## MnCo2Sn (Fm-3m)
MACE-MPA-0 (machine-learned potential) results
E_f: -0.13 eV per atom
measured: formation enthalpy -62.41 kJ/mol (powder, 298 K, high-temperature direct synthesis calorimetry)

## pre-perovskite PbTiO3 (I4/m), -1.2% uniaxial strain along [001]
PBEsol results
computed VBM–CBM gap: 2.24 eV

## LaNiO₆Br (P312)
HSE06 results
remark: not the ground state
a: 5.069 angstrom

## Ba₂Si₃O₈ (P2₁), -1.5% isotropic strain within the (001) plane
GW (G0W0 from PBEsol) results
computed VBM–CBM gap: 6.77 eV

## Zr2TiCo3Cu6 (Fmmm), +1.6% biaxial strain in the (001) plane, other dimensions held
HSE06 results
computed VBM–CBM gap: 0.00 eV

## NbRuCu₄ (F-43m)
PBEsol results
atomic volume: 12.4 Å³/atom

## A15 V₃Ga, spin-polarized, FM
LDA results
remark: doubtful
largest local spin magnetic moment μ_spin: 0.000 μB

## SnPtS4 (P2/m)
LDA results
remark: doubtful: it relaxed to a cell whose proportions differ from the given one's by over 8%
atomic volume: 19.3 Å³/atom

## NiIr7 (I4/mmm)
optB86b-vdW results
density of electronic states g(E) within roughly 0.2 eV on either side of the Fermi level: 1.217 states/eV per atom

## InBiTa₂O₈ (I-4)
WC results
computed min. direct gap: 2.745 eV

## RbK2Tl3I6 (C2/m)
TASK results
electron effective mass m*: 0.60 m_e

## CrMoRu₆ (P-6m2), uniaxial [11-20] strain of +2%
PBEsol results
density of electronic states g(E) within roughly 0.2 eV on either side of the Fermi level: 1.071 states/eV per atom
strain energy per atom: 7.246 meV atom⁻¹
uniaxial stress (tension positive): 8.265 GPa

## ZnSnH₆ (R-3)
PET-MAD-S 1.6 (machine-learned potential) results
remark: doubtful; without LO-TO splitting
highest optical phonon frequency at Γ: 1737 cm^-1

## CaAuAs (P-6m2), uniaxial [1-100] strain of -1.2%
r2SCAN results
mean strain normal to the load axis: 0.428 %

## Re₃ZrS₄Te₄ (R3m)
MACE-MPA-0 (machine-learned potential) results
C44: 13.49 GPa
Voigt-Reuss-Hill Poisson ratio ν_VRH: 0.328
polycrystalline longitudinal sound velocity: 3.314 km s⁻¹
transverse elastic wave velocity in the polycrystal: 1.675 km s⁻¹
Debye temperature (elastic): 196.0 K

## Ba₃Sc₄O₉ (R-3)
PBEsol results
a: 5.757 angstrom
lattice parameter c: 23.70 angstrom
crystal density: 5.390 g/cc
average nearest-neighbor distance ⟨dNN⟩: 2.184 angstrom
minimum distance from Sc to its nearest neighbors: 2.055 angstrom
longest center-to-vertex distance in the Sc coordination polyhedron: 2.232 angstrom

## HfV2N3 (P21/m)
PBEsol results
bulk modulus K: 284 GPa

## PdNi₂Cu₂In (P3m1)
LDA results
density of electronic states g(E) within roughly 0.2 eV on either side of the Fermi level: 0.564 states/eV per atom

## TaMoSSe₃ (P-3m1), at a pressure of 8 GPa
r²SCAN+D3(BJ) results
atomic volume: 18.4 Å³/atom

## BaNa4Y4 (I4/mmm)
PBEsol results
E_f: 0.37 eV per atom

## Sr₅N₂SeS (Cm)
HLE17 results
directionally averaged hole effective mass (harmonic mean): 2.614 m_e

## CsCrS₂ (Immm), ferromagnetic (001) planes stacked antiferromagnetically
PBEsol results
atomic volume: 27.2 Å³/atom

## C₂Cl₄N₃P (Cmcm)
r²SCAN+rVV10 results
directionally averaged hole effective mass (harmonic mean): 1.759 m_e

## ordered Mg₀.₂₅Cd₀.₅Hg₀.₂₅Te (P3m1), ordering with P3m1 symmetry, 30% of pairs unlike
PBEsol results
E_f: -0.43 eV per atom